gamma-Si3N4 (Fd-3m), +2.4% biaxial strain in the (001) plane, other dimensions held by GFN1-xTB (tight binding) → hole mass (harmonic mean over directions) 0.860 m_e, energy relative to the unstrained cell 18.21 meV/atom, mean in-plane stress, positive in tension 12.75 GPa
ordered Sn0.25Si0.25Ge0.5 (R3m), ε_biax = -0.5% in the (10-10) plane by PW91 → density of states within about 0.2 eV of the Fermi level 0.039 states/eV per atom
tungsten phosphide (WP2) (C2/m) by DFT (PBEsol) → volume 14 Å³/atom; vs observed: volume = 14.60 Å³/atom (diffraction)
BrSbSi (P3m1), constrained to the SiSbI lattice by r2SCAN+rVV10 (remark: doubtful) → density of states within about 0.2 eV of the Fermi level 0.194 states/eV per atom
CuC5N3H4S (P21), at 2 GPa by CHGNet 0.3.0+D3(BJ) (machine-learned potential) → volume 10 Å³/atom; vs observed: CuC5N3H4S (P21) at ambient pressure: volume = 12.08 Å³/atom (293 K, diffraction)
hexagonal close-packed Al by DFT (PBE) → density of states within about 0.2 eV of the Fermi level 0.429 states/eV per atom, mean Fermi velocity 14.70 10⁵ m/s, shear modulus (Hill average) 22.28 GPa, Young's modulus (Hill average) 60.98 GPa, elastic constant C11 122.3 GPa, elastic constant C12 59.29 GPa; vs observed: Al (Fm-3m): Young's modulus = 70 GPa (thin rod); Al (fcc, Fm-3m): shear modulus = 26.2 GPa (99.996 mass% purity)
Al2CNTi4 (P-3m1) by DFT (PBEsol) → density of states within about 0.2 eV of the Fermi level 0.460 states/eV per atom
InAl5N6 (P3m1) by PET-MAD-S 1.6 (machine-learned potential) → volume 11 Å³/atom
ω-B2W, at 8 GPa by DFT (PBEsol) → density of states within about 0.4 eV of the Fermi level 0.263 states/eV per atom
ordered In0.5Al0.5P (P-4m2), ε_biax = +0.8% in the (001) plane by GFN1-xTB (tight binding) → energy relative to the unstrained cell 0.793 meV/atom, mean in-plane stress, positive in tension 0.665 GPa
ordered Sn0.5Ge0.5S0.5Se0.5, two-dimensional (2D) nanosheet by GLLB-SC → hole mass (harmonic mean over directions) 0.182 m_e
gamma-CuTi, at 5 GPa by DFT (PBEsol) → lattice constant a 3.042 Å, lattice constant c 5.787 Å, density 6.907 g/cm³, mean distance to the nearest neighbour 2.538 Å, shortest distance from Cu to its first shell of neighbours 2.498 Å, longest distance from Cu to its first shell of neighbours 2.692 Å; vs observed: CuTi (amorphous) at ambient pressure: density = 6.25 g/cm³; CuTi (γ, B11, P4/nmm) at ambient pressure: a = 3.12, c = 5.9 Å
WMoO6 (Pm) by PBE0@PBE → theoretical smallest direct gap 4.652 eV
Cd2SeS (Ima2) by SevenNet-0 (machine-learned potential) → energy of formation -0.6 eV/atom
rocksalt PbSe by GW (G₀W₀@PBE) → theoretical smallest direct gap 0.594 eV; vs observed: smallest direct gap = 0.29 eV (rocksalt, 300 K)
ordered CuIn0.5Al0.5O2 (C2/m), ε_biax = -0.5% in the (001) plane by DFT (PBEsol) → energy relative to the unstrained cell 0.553 meV/atom, mean in-plane stress, positive in tension -1.504 GPa
B3 BeTe by DFT (PBE) → shear modulus (Hill average) 40.71 GPa, Young's modulus (Hill average) 98.60 GPa, elastic constant C11 97.38 GPa, elastic constant C12 36.61 GPa, elastic constant C44 49.51 GPa; vs observed: BeTe (F-43m): C11 = 89 GPa (film, Raman frequencies of folded acoustic phonons)
SSeTi, two-dimensional (2D) nanosheet by RPBE → density of states within about 0.2 eV of the Fermi level 0.194 states/eV per atom
MnF2, sheet by DFT (PBE) → net moment 1.7 μB/atom
Ca-Cu compound CaCu5 (P6/mmm), ε_biax = +0.5% in the (0001) plane by PET-OMAD-S (machine-learned potential) → energy relative to the unstrained cell 0.336 meV/atom, mean in-plane stress, positive in tension 0.750 GPa
CCl2P2Sr2 (C2/m) by PW91 → theoretical band gap 1.6 eV
tetragonal PbTiO3 (P4mm) by HSE06 hybrid DFT → theoretical smallest direct gap 3.914 eV
hafnium nickel silicide (Hf3Ni2Si3) (Cmcm), ε_biax = +1.2% in the (100) plane by DFT (PBE) → density of states within about 0.4 eV of the Fermi level 0.483 states/eV per atom
ordered Hf0.5Ti0.5Si (Pmc2_1) by DFT (PBE) → longest distance from Ti to its first shell of neighbours 2.816 Å
ordered Mg0.25Zn0.75O (Pm) by HSE06 hybrid DFT → theoretical band gap 3.0 eV; vs observed: Mg0.25Zn0.75O (alloy, wurtzite, P63mc): band gap = 3.8 eV (film, 300 K, optical absorption)
SnGe2SeTe2 (P3m1), +5.4% shear strain between [0001] and [1-100] by PET-OMat-S (machine-learned potential) → energy relative to the unstrained cell 5.233 meV/atom, shear stress 1.066 GPa
lanthanum oxide (La2O3) (P-3m1) by DFT (PBEsol) → theoretical smallest direct gap 3.849 eV; vs observed: La2O3 (C-form, Ia-3): optical gap = 5.6 eV (film, onset of strong absorption, UV absorption edge)
orthorhombic GeMgN2 by DFT (PBEsol) → hole mass (harmonic mean over directions) 0.567 m_e
tungsten vanadium sulfide (WVS4) (P-6m2) by DFT-LDA (remark: doubtful: it includes the strain energy of another functional's geometry) → energy of formation -1.1 eV/atom
ordered Al0.5In1.5O3 (R3), ε_biax = -3% in the (10-10) plane by DFT (PBE) → theoretical band gap 1.7 eV
NbWO4 (Cmmm) by LAK (remark: doubtful: it includes the strain energy of another functional's geometry) → energy of formation -2.4 eV/atom
lithium bismuth titanium oxide (LiBiTi2O6) (Pmm2), under uniaxial strain of +2.4% in the [100] direction by DFT (PBE) → lattice constant a 3.809 Å, lattice constant b 7.527 Å, lattice constant c 4.795 Å, density 4.924 g/cm³, mean distance to the nearest neighbour 1.920 Å, shortest distance from Li to its first shell of neighbours 2.002 Å